Compound  Space group  Case  Method  Remark  Result  lab value
SrGaAl  P-6m2  (11-20) facet, 6.6 Å thin film  DFT-PBEsol  -  mean nearest-neighbour distance 2.810 Å; slab thickness d between the centres of the outermost atoms 4.457 Å; closest atom–atom distance 2.505 Å  -
GeCrTe3  -  sheet  DFT-PBEsol  -  maximum site-projected spin moment 2.794 Bohr magnetons  -
Cr$_3$Mo$_3$Si$_2$  R32  -  MACE-MPA-0 (machine-learned potential)  -  ΔE$_f$ -0.27 eV/atom  -
WS$_2$  P6$_3$/mmc  2D slab, 1-layer-thick film  r2SCAN+rVV10  -  ionization energy 5.94 eV  WS2 (R3m): ionisation energy = 5.74 eV (film, 1 layer)
Ta$_2$CS  -  (11-20)-oriented film, around 8 Å in thickness, indices relative to the ordered structure's axes, outermost C exchanged for N  DFT-PBE  -  E$_{vac}$ − E$_F$ 3.98 eV  -
Li$_4$Ag$_2$InBi  R3m  neutral Li on the Ag site (next to 1 Bi, 3 In and 10 Li), cell size N$_{atoms}$ = 32  DFT-PBEsol  -  electronic density of states near the Fermi level (within about 0.4 eV) 0.262 states/eV per atom  -
HfTiTa2Si8  Pm  neutral Ta-on-Si antisite (site 3 of 8), 24-atom cell  DFT-PBE  -  electronic density of states near the Fermi level (within about 0.4 eV) 0.441 states/eV per atom  -
PbSbO2Br  I4mm  neutral Sb vacancy, 25-atom cell  DFT-PBE  doubtful  M$_{tot}$ per cell 0.188 Bohr magnetons; maximum site-projected spin moment 0.011 Bohr magnetons  -
SrZrO3  Pnma  (100) surface, 8.7 Å film  optB88-vdW  doubtful: it includes the strain energy of another functional's geometry  γ$_{surf}$ 1.48 J/m^2  -
chalcopyrite CuInSe$_2$  -  (110) facet, 4.2 Å thin film  PET-OMat-S+D3(BJ) (machine-learned potential)  -  γ$_{surf}$ 0.50 J/m^2  -
NaCuSe  P4/nmm  neutral vacant Se site, 24 atoms per supercell, pure elements as reference  RPBE  doubtful: it includes the strain energy of another functional's geometry  defect formation energy 2.76 eV  -
GeSiP2  Cm  sheet, 1 layer  PBE+D3  doubtful  ionization energy 5.54 eV  -
SiGe7  Amm2  -  optB86b-vdW  -  calculated energy separation between the highest filled and lowest empty states 0.000 eV  -
chalcopyrite CuGaSe2  I-42d  -  DFT-PBEsol  -  mean atomic volume 21.7 Å³/atom  volume = 21.76 Å³/atom (293 K, diffraction)
Sb$_2$AsS$_2$  C2/m  (110) facet, 14.7 Å thin film  revPBE+D3(BJ)  -  ionization energy 5.08 eV  -
MnFe$_2$Ni$_3$  P2/m  -  PET-OMat-S (machine-learned potential)  without LO-TO splitting  highest optical phonon frequency at Γ 277 cm^-1  -